| Formula | Symmetry | Functional | Remark | Highest optical phonon frequency at Γ [cm-1] | lab value |
|---|---|---|---|---|---|
| RbTlTi2O5 | Cm | r²SCAN | without LO-TO splitting | 861 | - |
| RbAgTa2O6 | R3m | r²SCAN | without LO-TO splitting | 921 | - |
| Sb2SiO5 | C2/c | r²SCAN | without LO-TO splitting | 1072 | - |
| half-Heusler TiIrAs | F-43m | r²SCAN | without LO-TO splitting | 257 | - |
| Te7O12F4 | P1 | r²SCAN | without LO-TO splitting | 797 | - |
| BaCaOsH6 | F-43m | r²SCAN | without LO-TO splitting | 1897 | - |
| Ba(BF4)2 | I4/m | r2SCAN+rVV10 | without LO-TO splitting | 1061 | - |
| ZnS2 (zinc disulfide) | Pa-3 | r²SCAN | without LO-TO splitting | 502 | - |
| CsCuBr2 | I-4m2 | r2SCAN+rVV10 | without LO-TO splitting | 154 | - |
| Ag9Au7S8 | R-3m | r²SCAN | without LO-TO splitting | 376 | - |
| Cs2LuF5 | I-4m2 | r²SCAN | without LO-TO splitting | 465 | - |
| NaTl2ScF6 | Fm-3m | r²SCAN | without LO-TO splitting | 510 | - |
| TlTiSbO6 | P312 | r²SCAN | without LO-TO splitting | 663 | - |
| MgF2 (magnesium fluoride) | I41/amd | r²SCAN | without LO-TO splitting | 531 | MgF2 (rutile, P42/mnm): highest zone-centre phonon 511.2 cm⁻¹ (single crystal, 300 K, Raman spectroscopy) |
| Mg(HCO2)2 | P21/c | r²SCAN | without LO-TO splitting | 3040 | - |
| Na3Al3(BO3)4 | I-43d | r²SCAN | without LO-TO splitting | 1412 | - |
| Cs4Pb3F10 | Pc | r²SCAN | without LO-TO splitting | 406 | - |
| BaHgO2 | R-3m | HSE | without LO-TO splitting | 653 | - |
| Na4CdSb2 | R-3m | r2SCAN+rVV10 | without LO-TO splitting | 223 | - |
| BaAg4Te3 | P4/mmm | r2SCAN+rVV10 | without LO-TO splitting | 140 | - |
| Bi2(CO3)2(SO4) | P-421m | r²SCAN | without LO-TO splitting | 1493 | - |
| ThNF (thorium nitride fluoride) | P-3m1 | r2SCAN+D4 | without LO-TO splitting | 641 | - |
| ZnIBr2Cl | C2/c | r2SCAN+rVV10 | without LO-TO splitting | 299 | - |
| PbBi2S4 | R-3m | GGA-PBEsol | without LO-TO splitting | 253 | - |